Computed values

compound & symmetry & system & method & remark & result & experimental value \\
\hline
ScInTe3 & Cmc21 & - & rVV10 & doubtful: the gap is so narrow that the bands may be inverted & mean electron effective mass 0.43 electron masses & - \\
PdRh$_2$Sb & I4/mmm & - & r2SCAN meta-GGA & - & resistivity times mean free path, ρλ (in the basal plane) 10.69 10⁻¹⁶ Ω m²; resistivity times mean free path, ρλ (along c) 7.201 10⁻¹⁶ Ω m² & - \\
CdIrNiZr & F$\bar{4}$3m & - & optB86b-vdW & - & volume 16.4 Å³ per atom & - \\
MnTe & Cmc2$_1$ & +2.4% equibiaxial strain in (100) & r2SCAN meta-GGA & - & highest zone-centre vibration of the computed cell 183.3 cm⁻¹; largest spin moment on one atom 4.506 μB; energy relative to the unstrained cell 6.694 meV/atom; mean in-plane stress, positive in tension 1.439 GPa & unstrained MnTe (NiAs type, P63/mmc): ordered moment = 5 μB (for Mn) \\
AgBaO$_2$ & P4/mmm & - & DFT-LDA & - & volume 15.7 Å³ per atom & - \\
Fe$_2$Hf$_3$Ni & P4/mmm & uniaxial strain ε = +1% along [100] & WC & - & computed band gap 0.00 eV & - \\
Ca$_2$F$_7$K$_3$ & I4/mmm & - & DFT (PBEsol) & - & lowest optical phonon at the zone centre (negative if imaginary) -47.99 cm⁻¹; mean electronic relative permittivity 2.046; long-wavelength refractive index (mean over directions) 1.431; birefringence (extraordinary less ordinary index) 0.004 & - \\
KLiNb2O6 & R3 & - & AM05 & doubtful & volume 12.7 Å³ per atom & - \\
Ac$_2$ClNO & I$\bar{4}$m2 & - & DFT (PBEsol) & doubtful & mean electronic relative permittivity 5.307; long-wavelength refractive index (mean over directions) 2.304 & - \\
ZrAuHg4 & P6/mmm & - & OFR2 & - & density of states within about 0.2 eV of the Fermi level 0.488 states/eV per atom & - \\
CaIn$_2$S$_4$ & Fd$\bar{3}$m & - & DSH+SOC & - & computed band gap 3.28 eV & band gap = 1.98 eV \\
Al2O3 & Pbcn & - & r2SCAN+D4 & - & mean electronic relative permittivity 3.177; long-wavelength refractive index (mean over directions) 1.782 & Al2O3 (corundum): refractive index = 1.768 (white sapphire); Al2O3 (phase not stated): electronic permittivity = 3.13 \\
Ni$_3$Sb & Pm$\bar{3}$m & - & DFT (PBEsol) & - & formation energy -0.17 eV per atom & Ni3Sb (δ, Pmmn): formation enthalpy = -75.3 kJ/mol \\
Zn2Si & Fm-3m & - & OFR2 & - & formation energy 0.12 eV per atom & - \\
InNi$_2$Pt$_3$ & P4/mmm & - & HSE06 hybrid DFT & doubtful & elastic constant C44 82.71 GPa; Poisson's ratio (Hill average) 0.363; longitudinal speed of sound in a polycrystal 4.116 km/s; transverse speed of sound in a polycrystal 1.910 km/s; elastic Debye temperature 260.6 K & - \\
cubic BaF2 & Fm-3m & started as fluorite & PET-OMAD-S (machine-learned potential) & without LO-TO splitting & highest zone-center phonon frequency 236 cm⁻¹ & highest zone-centre phonon = 240.9 cm⁻¹ (fluorite, single crystal, 300 K, Raman spectroscopy) \\
BaGe$_2$LaZn$_2$ & P$\bar{3}$m1 & - & rMS-RPBEl & - & formation energy -0.61 eV per atom & - \\
Ba$_4$BrHN$_2$ & R$\bar{3}$m & +1.5% equibiaxial strain in (0001) & DFT (PBEsol) & without LO-TO splitting & highest zone-center phonon frequency 700 cm⁻¹ & - \\
MgS$_2$Te$_2$Zn$_3$ & C2 & uniaxial strain ε = -1.6% along [100] & HSE06 hybrid DFT & - & volume 24.8 Å³ per atom & - \\
AsBaMn$_2$P & I4mm & - & DFT (PBEsol) & - & formation energy -0.72 eV per atom & - \\
FeNbTi$_2$V$_2$ & C2/m & -1.5% equibiaxial strain in (100) & DFT (PBEsol) & - & volume 14.4 Å³ per atom & - \\
chalcopyrite-type P$_2$SiZn & - & uniaxial strain ε = -3% along [110] & DFT (PBEsol) & - & volume 18.4 Å³ per atom & - \\
w-BN & P6$_3$mc & - & PET-MAD-S 1.6 (machine-learned potential) & - & volume 5.9 Å³ per atom & BN (F-43m): volume = 5.91 Å³/atom (diffraction) \\
Au$_3$Ti$_2$ & C2/m & - & HSE06 hybrid DFT & - & density of states within about 0.2 eV of the Fermi level 0.534 states/eV per atom; spin polarisation near the Fermi level 16.16 %; largest spin moment on one atom 1.303 μB & - \\
VTe2 & P-6m2 & +1% biaxial strain in the (0001) plane & rVV10 & - & volume 27.6 Å³ per atom & unstrained VTe2 (C2/m): volume = 24.47 Å³/atom (diffraction) \\
AuSnSb & P3m1 & at 6 GPa & HSE06 hybrid DFT & - & lowest optical phonon at the zone centre (negative if imaginary) 107.9 cm⁻¹ & - \\
LaMg$_2$P$_3$Zn & P6$_3$/mmc & - & r2SCAN meta-GGA & - & volume 22.7 Å³ per atom & - \\
IrPd & P4/mmm & - & DFT (PBEsol) & - & bulk modulus 293 GPa & - \\
CsPbBr3 & I4/mcm & - & DFT (PBEsol) & without LO-TO splitting & highest zone-center phonon frequency 155 cm⁻¹ & - \\
BeCdSSe & P3m1 & - & PET-OMat-S (machine-learned potential) & without LO-TO splitting & highest zone-center phonon frequency 592 cm⁻¹ & - \\
Ga$_2$In$_2$N$_5$Y & Imm2 & - & HSE06 hybrid DFT & - & computed smallest direct gap 1.724 eV; hole mass (harmonic mean over directions) 0.596 m_e & - \\
S$_4$SbSc$_4$ & I4/m & - & r2SCAN meta-GGA & - & resistivity from phonons at 300 K (in the basal plane) 57.11 μΩ cm; resistivity from phonons at 300 K (along c) 33.69 μΩ cm; electron-phonon coupling constant λ 0.267; electrons' mean free path at 300 K 7.223 nm & - \\